Computed values

When PbSb2O6 (P-31m) is measured, the volume is 14.49 Å³/atom (diffraction). Calculations on PbSb2O6 (space group C2/m) with MACE-MPA-0 (machine-learned potential) yield a volume per atom of 15.8 A^3/atom.

Calculations on the Ba-Sr-Mg compound Ba2SrMg (space group Cmmm, orthorhombic) with SG4 yield a volume per atom of 48.6 A^3/atom.

Calculations on BaCF (space group C2/m) with PET-MAD-S 1.6 (machine-learned potential) yield a volume per atom of 21.5 A^3/atom.

Calculations on LiNO3 (space group R-3c, rhombohedral) with DFT-HSE06 yield a volume per atom of 9.7 A^3/atom.

With BLYP, we obtain for the Rh-Cu-Al compound RhCu2Al3 (space group P-3m1, trigonal) a volume per atom of 13.9 A^3/atom.

With PET-MAD-S 1.6 (machine-learned potential), we obtain for TiNb2Mo3 (space group Amm2) a volume per atom of 16.6 A^3/atom.

Experimentally, SiSe2 (Ibam) at ambient pressure has a volume of 28.25 Å³/atom (diffraction). With rVV10, we obtain for SiSe2 (space group Ibam, orthorhombic) (P = 2 GPa) a volume per atom of 25.6 A^3/atom.

With OFR2, we obtain for WRu2Ir (space group Ama2) a volume per atom of 14.1 A^3/atom.

With DFT-r2SCAN, we obtain for MgCdZn2Se2S2 (space group C2, monoclinic) (-1.5% isotropic strain within the (001) plane) a volume per atom of 23.0 A^3/atom.

Calculations on the magnesium ruthenium cobalt silicide MgRuCoSi (space group F-43m, cubic) with SevenNet-0 (machine-learned potential) yield a volume per atom of 12.7 A^3/atom.

Calculations on Ge5S4Se (space group R-3m) with HISS+SOC yield a volume per atom of 20.2 A^3/atom.

As measured, unstrained CuO (C2/c) has a volume of 10.13 Å³/atom (diffraction). With DFT-PBEsol, we obtain for the copper oxide CuO (space group P4_2/mmc, tetragonal) (uniaxial [001] strain of -2.4%) a volume per atom of 10.6 A^3/atom.